DFT results

Within revPBE, a sheet of GeBi2Te4 is found to have a computed E_g (direct) of 0.720 eV.

Within r²SCAN, cubic CdTiO3 [Pm-3m] (at the lattice parameters of CdZrO3) (remark: doubtful: the gap is so narrow that the bands may be crossed or inverted) is found to have a computed E_g (direct) of 0.714 eV. As measured, unstrained CdTiO3 (Pnma) has a band gap of 2.8 eV (powder, diffuse reflectance).